{"formula": "Rb3KCu4O4", "sg": "Imm2", "xc": "PBEsol", "average volume per atom [A^3/atom]": 23}
{"formula": "Mo3Ru2Ni", "sg": "P-6m2", "xc": "HSEsol", "N(E) within ~0.2 eV of EF [states/eV per atom]": 0.555, "shear modulus (VRH average) [GPa]": 115.6, "Hill Young's modulus EH [GPa]": 308.1, "C11 [GPa]": 455.8, "C12 [GPa]": 270.7, "C13 [GPa]": 194.8}
{"formula": "TaN2F4", "sg": "P-1", "case": "on the lattice of VN2F4", "xc": "rVV10", "lowest optical phonon frequency at Γ (imaginary shown as negative) [1/cm]": 38.80}
{"formula": "LaTiNi2Ge2", "sg": "P-3m1", "xc": "LAK", "average volume per atom [A^3/atom]": 18}
{"formula": "Y2CuAgSn", "sg": "Pm", "xc": "r2SCAN+D3(BJ)-ATM", "N(E) within ~0.4 eV of EF [states/eV per atom]": 0.622}
{"formula": "MoO3-II", "sg": "P21/m", "xc": "r2SCAN+rVV10", "a [Å]": 3.907, "unit cell dimension b [Å]": 3.677, "lattice constant c [Å]": 7.075, "crystallographic density Dx [g cm⁻³]": 4.839, "mean nearest-neighbour distance [Å]": 1.755, "conventional unit-cell parameter β [°]": 103.6, "experiment": "a = 3.954, b = 3.687, c = 7.095 Å (on the paper's own axes); MoO3 (Pnma): density = 4.696 g/cm³ (299 K)"}
{"formula": "Ba2SrMg2As4", "sg": "C2/m", "xc": "M06-SX", "calculated band gap Eg [eV]": 0.6}
{"formula": "CaLaRuNi", "sg": "Amm2", "xc": "HSE06", "remark": "doubtful: it includes the strain energy of another functional's geometry", "formation energy per atom [eV/atom]": -0.1}